Q: What does r²SCAN+rVV10 give for Cd2At2IO9(IO3) [P21, #4]?
A: The volume is 15.2 Å³ per atom.

Task: estimate the r²SCAN+D4 result for rhombohedral bismuth telluride.
Answer: volume 35.4 Å³ per atom
In the lab, it shows a volume of 33.95 Å³/atom (diffraction).